DFT results

L12 Pt3Sn | PET-OMat-S (machine-learned potential) | volume: 16.7 Å³ per atom [experiment: volume 16.00 Å³/atom (diffraction)]
CdCl2-type CdBr2 (R-3m) | optB88-vdW | volume: 29.4 Å³ per atom
ordered GeZr0.5Hf0.5O3 (P4/mmm, #123) | MACE-MPA-0 (machine-learned potential) | volume: 14.1 Å³ per atom
V3S2 (R32, #155) | TPSS | volume: 14.2 Å³ per atom
SnMoS4 (P-6m2) | rVV10 | volume: 20.7 Å³ per atom
BaZrSb6 (C2/m, #12), ε_biax = -1.2% in the (001) plane | PET-MAD-S 1.6 (machine-learned potential) | volume: 31.5 Å³ per atom
ordered Mg0.875Zn0.125O (Cmmm, #65), under uniaxial strain of -0.75% in the [100] direction | PET-OMAD-S+D3(BJ) (machine-learned potential) | volume: 9.1 Å³ per atom
HfRu3AlN3 (P-6m2) | rVV10 | volume: 12.3 Å³ per atom
Mn6GaSn (P-6m2, #187), under uniaxial strain of -1.6% in the [0001] direction | PBEsol | volume: 12.2 Å³ per atom
AsTe (Fm-3m), -1% biaxial strain in the (111) plane | PBE | volume: 26.0 Å³ per atom
Ge2Ga2Te5 (P-3m1), -0.8% biaxial strain in the (0001) plane | rev-vdW-DF2 | volume: 26.9 Å³ per atom
La2PtTiS6 (Fm-3m, #225) | PBEsol | volume: 20.5 Å³ per atom
CaPd2Ge2 (I4/mmm, #139), ε_biax = +3% in the (001) plane | PBE | volume: 19.7 Å³ per atom
ordered Cd0.5Hg0.5S0.5Te0.5 (P3m1, #156), ε_biax = -1% in the (0001) plane | PET-OMat-S (machine-learned potential) | volume: 31.1 Å³ per atom
ZrCl4 (P2/c, #13), ε_biax = -2.4% in the (010) plane | PBE+D3(BJ) | volume: 26.8 Å³ per atom [experiment: unstrained ZrCl4 (P2/c): volume 27.82 Å³/atom (diffraction)]
SnSi3C2Ge2 (Pmm2), +1.2% biaxial strain in the (100) plane | PET-MAD-S 1.6 (machine-learned potential) (remark: doubtful: it relaxed to a cell whose proportions differ from the given one's by over 8%) | volume: 16.6 Å³ per atom
Sc3HfV6Si6 (Amm2, #38) | PBE | volume: 15.2 Å³ per atom
zinc-blende AlP (F-43m), +0.8% biaxial strain in the (001) plane | PET-OMat-S (machine-learned potential) | volume: 21.1 Å³ per atom
ordered Zr0.25Ti0.75O2 (P2/m, #10), ε_biax = -3% in the (010) plane | SevenNet-l3i5+D3(BJ) (machine-learned potential) | volume: 10.8 Å³ per atom
In2GaAs3 (P3m1) | r2SCAN | volume: 26.6 Å³ per atom
ordered ZrSi0.5Ge0.5O4 (Cm, #8) | PBEsol | volume: 12.5 Å³ per atom
ordered Zr0.5Ti0.5Si2 (Amm2, #38), under uniaxial strain of -1% in the [010] direction | PBEsol | volume: 15.2 Å³ per atom
NiCu3 (I4/mmm, #139) | PET-OMat-S (machine-learned potential) | volume: 11.5 Å³ per atom
WC-type MoP, external pressure of 5 GPa | MACE-MPA-0 (machine-learned potential) | volume: 13.9 Å³ per atom [experiment: MoP (P-6m2) at ambient pressure: volume 14.35 Å³/atom (diffraction)]